Computed values

| Formula | System | Functional | Volume [Å^3/atom] | experimental value |
|---|---|---|---|---|
| WZ InP | at 3 GPa | GFN1-xTB (tight binding) | 25.7 | InP (F-43m) at ambient pressure: volume = 25.41 Å³/atom (diffraction) |